A freestanding sheet of YCl (yttrium monochloride) was studied in DFT (PBE) (remark: doubtful), where its electronic DOS in a window of about ±0.4 eV centered on the Fermi energy equals 1.084 states/eV per atom.
Within MACE-MPA-0 (machine-learned potential), a neutral vacancy on the C sublattice (VC) (site 2 of 3) in trigonal SnSi5C6 (space group P31m) (36-atom supercell, elemental reference states) is found to have a formation energy E_f of 2.25 eV.
Within r2SCAN meta-GGA, monoclinic TaWSi4 (space group C2/m) is found to have a lattice parameter a of 8.595 Å, a b-axis lattice constant of 3.240 Å, a c-axis length of 6.491 Å and a β angle of the conventional unit cell of 112.1 deg.
Within r2SCAN meta-GGA, a neutral O vacancy (site 1 of 3) in RbLaRu2O6 (space group P4/mmm) (30-atom cell, from the pure elements) (remark: doubtful: it includes the strain energy of another functional's geometry) is found to have a formation energy E_f of 3.10 eV.
Within DFT (PBEsol), a neutral Te-on-Se antisite defect (TeSe) in tetragonal Cd2SeTe (space group P-4m2) (32-atom supercell, elemental reference states) is found to have a formation energy E_f of 0.35 eV.
Ag on the Mg site (AgMg) (site 1 of 4) in orthorhombic Mg4GeSiO8 (space group Ima2) (1 in every 8 substituted) was studied in DFT (PBE) (remark: doubtful: the moment doesn't fit the electron count, so bands are partly filled on this k-mesh), where its total magnetic moment per cell equals 0.501 Bohr magnetons and its maximum spin magnetic moment on a single atom equals 0.217 Bohr magnetons.
Within DFT (PBEsol), a (111) slab of L12 MgAg3 (space group Pm-3m) (9.4 Å thick layer) is found to have an E_surf of 1.02 J m⁻².
In experiments on KHg2 (Imma), a = 5.16, b = 8.1, c = 8.77 Å (diffraction, on the paper's own axes) and the density is 7.95 g/cm³ (α, KHg2 type, orthorhombic). orthorhombic KHg2 (space group Imma) was studied in r2SCAN meta-GGA, where its lattice parameter a equals 5.197 Å, its b-axis lattice constant equals 7.956 Å, its c-axis length equals 9.152 Å, its ρ equals 7.728 g/cc, its mean nearest-neighbour distance equals 3.227 Å and its shortest interatomic distance equals 3.052 Å.
rhombohedral TiNiSi4 (space group R-3m) was studied in PET-OMat-S (machine-learned potential), where its lowest zone-center optical phonon frequency (negative if imaginary) equals 158.6 cm-1.
Within MACE-MPA-0 (machine-learned potential), the (110) surface of SnS2 (space group I-42d) (10.2 Å film) is found to have an E_surf of 0.42 J m⁻².
Within DFT (PBEsol), rhombohedral MgZnGe2O6 (space group R3) is found to have an E_form of -1.98 eV atom⁻¹.
Within r2SCAN meta-GGA, a neutral O vacancy in Ba2LaTaO6 (space group R-3) (40-atom cell, from the pure elements) is found to have a formation energy E_f of 6.79 eV.